DFT results

AuCuAl2 (100) [P2_1/m, No. 11], t_film = 12.4 Å
functional: LDA
remark: doubtful: it includes the strain energy of another functional's geometry
surface energy σ: 1.41 J/m^2

PdCo2Si6 [P-3m1], (10-11) surface, 6.2 Å film
functional: MACE-MPA-0 (machine-learned potential)
surface energy σ: 1.19 J/m^2

Sc3V3Tl2C2 [P-4m2, No. 115]
functional: LDA
near-Fermi-level density of states (DOS, window half-width ≈ 0.4 eV): 0.771 states/eV per atom
spin polarisation near the Fermi level: -1.05 %
highest spin moment of any atom: 0.750 μ_B

BaCdOSe [Pm]
functional: PBE
mean Cd NN distance: 2.208 Å

LaRhGe3 (100) [I4mm, No. 107], t_film = 6.6 Å
functional: r2SCAN+rVV10
electron work function: 4.03 eV

AgInTe2 (silver indium telluride) [R3m, No. 160], (11-20)-oriented surface, t_film = 7.0 Å
functional: PET-OMat-S (machine-learned potential)
surface energy σ: 0.20 J/m^2

Cd3SeTe2 [P3m1, No. 156], P(Se) (site 2 of 2), 1 in every 6 substituted
functional: MACE-MPA-0 (machine-learned potential)
substitutional energy: 1.25 eV

Al3SbAs2 (11-20) [P3m1, No. 156], t_film = 4.2 Å
functional: PBE
surface energy σ: 0.48 J/m^2

Ge5SiN8 [Pm, No. 6], V(Ge)^{×} (site 3 of 5), simulation box of 28 atoms
functional: HSE06
calculated electronic gap between occupied and empty levels: 1.434 eV
total spin magnetic moment of the cell: 4 μ_B
highest spin moment of any atom: 0.621 μ_B

CsFeS2 [Imm2, No. 44], N(S) (6-fold site), 1 in every 16 substituted
functional: r2SCAN
total spin magnetic moment of the cell: 1 μ_B
highest spin moment of any atom: 3.298 μ_B

GaAl2As3 [Imm2, No. 44], Te(As) (next to 2 Al and 2 Ga), 1 in every 15 substituted
functional: PBEsol
a: 4.044 Å
unit-cell parameter b: 12.11 Å
c: 5.689 Å
mean distance between the dopant and its 4 nearest neighbours: 2.699 Å
atomic volume change ΔΩ/Ω_0: 1.613 %

GaAlPSb [R3m], Zn substituting for Al, 1 in 7
functional: PET-OMAD-S (machine-learned potential)
substitutional energy: 0.44 eV

rutile germanium dioxide (100) [P4_2/mnm, No. 136], t_film = 4.4 Å
functional: PBE
E_vac − E_CBM: 6.19 eV

TaNbC [P3m1], neutral Ta-on-Nb antisite, 27-atom cell
functional: PBE
mean radial displacement of the defect's first coordination shell (positive outward): -0.007 Å
greatest distance moved by any host atom: 0.007 Å

3R-MoSe2 [R3m]
functional: HSE06@PBE
calculated E_g^dir: 1.816 eV
lab value: MoSe2 (2H, P63/mmc): smallest direct gap = 1.69 eV (single crystal, 77 K, A exciton series limit, E perpendicular to c, exciton absorption series)

Ga2S2Te [I41md], neutral S vacancy, 40-atom cell
functional: HSE06@PBE
calculated max. energy gap near E_F: 2.332 eV
calculated electronic gap between occupied and empty levels: 2.332 eV

InAlP2 [P1, No. 1], Pb(Al) (site 4 of 4), 1 in every 8 substituted
functional: PBE+D3(BJ)
calculated max. energy gap near E_F: 0.662 eV
calculated electronic gap between occupied and empty levels: 0.000 eV
lab value: Al0.5In0.5P (alloy, F-43m): smallest direct gap = 2.69 eV (film, 5 K)

SnGeO4 (100) [P-42_1m, No. 113], t_film = 4.6 Å
functional: PET-OMAD-S (machine-learned potential)
surface energy σ: 0.90 J/m^2

Ge2SSe, Sb(S) (site 1 of 2) in a sheet, dopant: Sb, 25%
functional: HSEsol
electron work function: 4.57 eV

Cd2Zn2S3Te [Pmm2, No. 25], V(Cd)^{×} (next to 2 S and 2 Te), 32-atom cell, μ_i = μ_i(pure element)
functional: SevenNet-l3i5 (machine-learned potential)
formation enthalpy: 1.59 eV

Hf6CN5 [C2/m]
functional: PET-OMat-S (machine-learned potential)
K_0: 251 GPa

SnPb2Se2Te (100) [Immm, No. 71], t_film = 6.5 Å
functional: PBEsol
mean nearest-neighbour (NN) spacing: 2.936 Å
film thickness (nucleus to nucleus): 4.584 Å
smallest interatomic separation: 2.833 Å

HfTiNbN3 (110) [I4mm, No. 107], t_film = 8.7 Å
functional: PBEsol
mean nearest-neighbour (NN) spacing: 2.105 Å
film thickness (nucleus to nucleus): 6.989 Å
smallest interatomic separation: 2.025 Å

InSb3S6 [Cm, No. 8], V(S)^{×} (site 2 of 6), simulation box of 30 atoms
functional: PBE+D3(BJ)
mean radial displacement of the defect's first coordination shell (positive outward): -0.180 Å
greatest distance moved by any host atom: 0.188 Å